First-principles data

| crystal | symmetry | system | theory | volume [Å³/atom] | observed |
|---|---|---|---|---|---|
| NbFr2SeBr5 | I4mm | - | r2SCAN | 37.1 | - |
| MgIn2S4 (magnesium indium sulfide) | I-4 | - | PET-MAD-S 1.6 (machine-learned potential) | 25.5 | MgIn2S4 (Fd-3m): volume 21.80 Å³/atom (diffraction) |
| ZrTe (zirconium monotelluride) | I41md | - | rev-vdW-DF2 | 24.0 | ZrTe (P-6m2): volume 23.63 Å³/atom (diffraction) |
| YCuS2 | P3m1 | - | HSE06 | 20.6 | YCuS2 (Pnma): volume 21.06 Å³/atom (diffraction) |
| Zr2Co3Al | R-3m | - | vdW-DF3-opt1 | 14.0 | - |
| PdCoRuW | Pmmm | - | r2SCAN | 13.6 | - |
| ZnCu2V | P4/mmm | - | r2SCAN | 12.4 | - |
| PdPtZrY | F-43m | - | MACE-MPA-0 (machine-learned potential) | 20.1 | - |
| BiSbTe3 | P2/m | - | r2SCAN+D4 | 34.2 | - |
| rutile tin dioxide | P42/mnm | - | TM | 12.3 | volume 11.92 Å³/atom (diffraction) |
| CuMgKSe2 | P2/c | at a pressure of 4 GPa | PBEsol | 22.1 | - |
| SiS2 (silicon disulfide) | Ibam | at a pressure of 6 GPa | optB86b-vdW | 19.5 | SiS2 (I-42d) at ambient pressure: volume 21.34 Å³/atom (diffraction) |
| NaCd2GaO4 | I-42m | - | r2SCANh+SOC | 14.4 | - |
| V4SiSnC2 | P-6m2 | - | r2SCAN | 12.3 | - |
| MgHg2PbTe2S2 | C2 | - | PET-MAD-S 1.6 (machine-learned potential) | 31.3 | - |
| PS | C2/c | at a pressure of 3 GPa | r2SCAN+D3(BJ) | 20.0 | PS (C2/c) at ambient pressure: volume 23.57 Å³/atom (diffraction) |
| Nb3In | Pm-3n | at 6 GPa | HSEsol+SOC | 17.5 | Nb3In (Pm-3n) at ambient pressure: volume 18.64 Å³/atom (diffraction) |
| Ga7As6Bi | I-4m2 | - | GFN1-xTB (tight binding) | 25.8 | - |
| Ca2NH | R-3m | - | LDA | 14.9 | Ca2NH (Fd-3m): volume 16.28 Å³/atom (293 K, diffraction) |
| ZrAuGa2 | P4/mmm | - | OFR2 | 17.1 | - |
| Ti2SSeTe2 | P3m1 | - | rVV10 | 24.8 | - |
| ZnAu2SiTe4 | I-4 | - | PBEsol | 28.6 | - |
| BaO2 | Immm | - | HSE06 | 18.3 | BaO2 (I4/mmm): volume 16.52 Å³/atom (diffraction) |
| GaV3O6 | R3 | - | HISS | 9.9 | - |
| Al5Pt | I4/mcm | - | r2SCAN | 16.8 | - |
| AlTiAu2 | Fm-3m | - | PBEsol | 16.2 | - |
| GeHfO3 | P21/m | - | PET-OMat-S (machine-learned potential) | 13.8 | - |
| ZnNaCs2F6 | Fm-3m | at a pressure of 4 GPa | PBEsol | 15.1 | - |
| W3MoS3Se5 | P3m1 | at 3 GPa | PET-MAD-S 1.6+D3(BJ) (machine-learned potential) | 18.5 | - |
| cubic perovskite KTO | - | - | MACE-MPA-0 (machine-learned potential) | 13.1 | volume 12.69 Å³/atom (298 K, diffraction) |
| BiZnTi | I4/mmm | - | r2SCAN+SOC | 20.4 | - |
| RuPt2NiAl4 | Cmmm | - | PET-OMat-S (machine-learned potential) | 13.7 | - |